PBEsol+D3(BJ) predicts that wurtzite ZnS in P63mc (+2.4% shear strain between [1-100] and [11-20]) has an electron effective mass of 0.16 m_0. Experimentally, unstrained ZnS (P63mc) has an electron mass of 0.28 m_e (experimental value quoted from Madelung's 1992 compilation).